First-principles data

compound  symmetry  system  theory  remark  result  experimental value
MgZn₂O₃  P3m1, trigonal  ordered, space group P3m1, 33% unlike pairs  PBE  -  formation energy -1.82 eV/atom  -
W3MoO12  I4mm  -  rev-vdW-DF2  doubtful  electron effective mass 0.24 m_e  -
ordered BaZr₀.₅Ti₀.₅S₃  Pmm2, orthorhombic  -  SevenNet-l3i5 (machine-learned potential)  -  volume 24.5 Å³/atom  -
Pb₂CdSSe₂  Immm, orthorhombic  -  PBEsol  doubtful: the gap is so narrow that the bands may be inverted  electron effective mass 0.16 m_e  -
Zr3TiSi4  Pm  -  r²SCAN  -  density of states within about 0.2 eV of the Fermi level 0.256 states/eV per atom  -
BaSr₂Cl₆  P-6, hexagonal  -4.5% (0001) biaxial strain  r²SCAN  -  lattice constant a 7.532 Å; lattice constant c 4.666 Å; density 3.805 g/cm³; mean distance to the nearest neighbour 2.944 Å; shortest distance from Cl to its first shell of neighbours 2.819 Å; longest distance from Cl to its first shell of neighbours 3.654 Å  -
ordered Ge₁.₅Si₁.₅N₄  Pm, monoclinic  ε_[010] = -1.5%, uniaxial  LDA  doubtful  hole mass (harmonic mean over directions) 8.486 m_e  -
B2 RuAl  -  at p = 7.5 GPa  r²SCAN  -  theoretical band gap 0.00 eV  RuAl (Pm-3m) at ambient pressure: band gap = 0 eV (metallic, no gap)
HgZn3Te4  Amm2  -3% uniaxial strain along [010]  PBEsol  -  electron effective mass 0.05 m_e  -
paratellurite (TeO₂)  -  +1.6% (001) biaxial strain  PBE  -  volume 16.2 Å³/atom  unstrained TeO2 (P41212): volume = 14.70 Å³/atom (diffraction)
ThGeO4  I41/a  -  r²SCAN  -  theoretical smallest direct gap 4.880 eV  -
GeSSe  C2  C2 order  PET-MAD-S 1.6 (machine-learned potential)  -  shear modulus (Hill average) 15.26 GPa; Young's modulus (Hill average) 37.49 GPa; highest zone-centre vibration of the computed cell 384.7 cm⁻¹; energy relative to the I212121 order 1.112 meV/atom  -
ordered Hg₀.₅Zn₀.₅Te  R3m, rhombohedral  -  rev-vdW-DF2  -  volume 33.1 Å³/atom  -
Tl₂SnPbI₆  P4/mmm, tetragonal  -  PBEsol  -  density 5.411 g/cm³; mean distance to the nearest neighbour 3.299 Å; lattice constant a 8.647 Å; lattice constant c 6.141 Å; mean distance from the Tl site to its 12 nearest neighbours 4.330 Å  -
MnPt₅Ni₆  P4/mmm, tetragonal  -2% (001) biaxial strain  PET-OMat-S (machine-learned potential)  -  volume 13.0 Å³/atom  -
ordered WSe₁.₇₅S₀.₂₅  Cm, monoclinic  -3% (001) biaxial strain  PET-OMAD-S+D3(BJ) (machine-learned potential)  -  volume 17.7 Å³/atom  -
ordered Hf₀.₄Zr₀.₄Ti₀.₂S₂  R-3m, rhombohedral  -  r2SCAN+rVV10  doubtful: it includes the strain energy of another functional's geometry  formation energy -1.49 eV/atom  -
ordered In₀.₅Al₀.₅N  P3m1, trigonal  -  PBEsol  -  volume 12.9 Å³/atom  -
Mo2PtAg  Pmm2  -  LDA  -  longest distance from Ag to its first shell of neighbours 2.827 Å  -
Bi₂Te₂Se  -  nanosheet  LDA  -  theoretical smallest direct gap 1.161 eV  -
Na2SrSiS4  I-4  -  PBEsol  -  volume 24.5 Å³/atom  -
LiScO₂  I4₁/amd, tetragonal  -  r²SCAN  doubtful: it includes the strain energy of another functional's geometry  formation energy -3.24 eV/atom  -
alpha-GaN  -  -  r²SCAN  -  volume 11.4 Å³/atom  volume = 11.52 Å³/atom (diffraction)
Sc₂AlIn₃N₆  P2/m, monoclinic  -  HSE06  -  theoretical band gap 2.05 eV  -